We ran r2SCAN+rVV10 on monoclinic Mo5TaK2S6 (space group Pm, no. 6) and found that its ratio of the highest to the middle plasma frequency is 11.1.
When tetragonal CoScC (space group P42/mmc, no. 131) is calculated with r2SCAN, the computed band gap is 0.00 eV.
When SiP2 (space group P-421m) is calculated with LDA, the depth of absorption at 30.4 nm by TDDFT is 253.2 nm, the depth of absorption at 58.4 nm by TDDFT is 43.9 nm, the reflectance at 30.4 nm by TDDFT is 0.20 %, the reflectance at 58.4 nm by TDDFT is 7.9 % and the depth of absorption at 30.4 nm over that at 58.4 nm is 5.8.
We ran r2SCAN on RhIr3B (space group R3m) and found that its net magnetic moment is 0.00 μB/atom.
When orthorhombic Ti3Sr2O8 (space group Cmm2, no. 35) is calculated with r2SCAN, the net magnetic moment is 0.00 μB/atom.
We ran r2SCAN on Ba2ScHO3 (space group I4mm) and found that its net magnetic moment is 0.00 μB/atom.
When tetragonal LaPbSe (space group P4/nmm, no. 129) is calculated with r2SCAN, the volume is 29.8 Å³/atom.
When PaSbO4 (space group I41/amd) is calculated with r2SCAN, the volume is 13.2 Å³/atom.
We ran r2SCAN on tetragonal BiPO4 (bismuth(III) phosphate) (space group I41/amd, no. 141) and found that its static dielectric constant is 25.0.
When tetragonal BeNiTa4H2 (space group I422, no. 97) is calculated with r2SCAN, the net magnetic moment is 0.00 μB/atom.
We ran r2SCAN on tetragonal NaAlBr4 (sodium aluminum bromide) (space group I41/a, no. 88) and found that its highest vibration at Γ, without the longitudinal shift is 424 cm⁻¹, its strongest Raman line between 120 and 400 cm⁻¹ is 206 cm⁻¹, its scattering efficiency of the strongest Raman line between 120 and 400 cm⁻¹ is 101.3 10⁻⁹ per cm and steradian, its scattering efficiency of all the Raman lines between 120 and 400 cm⁻¹, longitudinal ones aside is 111.0 10⁻⁹ per cm and steradian and its share of the strongest Raman line between 120 and 400 cm⁻¹ in the spectrum's area is 40 %.
When cubic NiSb2 (nickel diantimonide) (space group Pa-3, no. 205) is calculated with r2SCAN, the density is 8.13 g/cm³, the energy above competing phases is 41 meV/atom, the cohesive energy is 3.40 eV/atom and the states at Fermi level is 0.29 per eV per atom. Experiment gives NiSb2 (marcasite, Pnnm) a density of 8.01 g/cm³ (298 K).
When cubic AgAc (space group Pm-3m, no. 221) is calculated with r2SCAN, the phonon-limited resistivity at 300 K is 17.7 μΩ cm.
When trigonal La2C2Te (space group P3121, no. 152) is calculated with PBEsol, the volume is 22.7 Å³/atom.
We ran HSE06 on CsGaCr2O8 (space group P-3m1) and found that its computed band gap is 3.87 eV.
We ran HSE06 on rhombohedral Lu2(CN2)3 (lutetium carbodiimide) (space group R32, no. 155) and found that its computed band gap is 4.93 eV.
When rhombohedral Ag2LiHS2 (space group R3m, no. 160) is calculated with PBE, the volume is 18.2 Å³/atom.
When orthorhombic Mg3V2O8 (magnesium orthovanadate) (space group Cmce, no. 64) is calculated with HSE06, the computed least direct gap is 4.97 eV. As measured, it has an optical gap of 3.85 eV (fundamental absorption boundary, optical absorption).
We ran HSE06+D3 on weissbergite (thallium antimony disulfide) (space group P-1, no. 2) and found that its volume is 25.4 Å³/atom. In the lab, it shows a volume of 26.66 Å³/atom (diffraction).
When ScBrCl4 (space group C2/c) is calculated with r2SCAN+rVV10, the volume is 28.6 Å³/atom.
We ran r2SCAN+rVV10 on hexagonal ScAuO2 (space group P63/mmc, no. 194) and found that its volume is 13.6 Å³/atom.
When HfZrN2Se (space group P-6m2) (temperature: 300) is calculated with r2SCAN, the lattice thermal conductivity in its best direction at 300 K by the Boltzmann equation in r2SCAN is 16.99 W/(m K), the mean lattice thermal conductivity with one isotope of each element at 300 K by the Boltzmann equation in r2SCAN is 13.78 W/(m K), the share of the heat-carrying phonons' scattering that is by four-phonon collisions at 300 K by the Boltzmann equation in r2SCAN is 5 % and the free path beyond which half of the heat is carried at 300 K by the Boltzmann equation in r2SCAN is 33.8 nm.
We ran HSE06 on trigonal Sr2LiNCl2 (space group P-3m1, no. 164) and found that its computed band gap is 3.21 eV.
When tetragonal CuPd2LiH (space group P4/mmm, no. 123) is calculated with phonons alone in r2SCAN, at 300 K, the mean free path of electrons at 300 K in r2SCAN is 18.7 nm.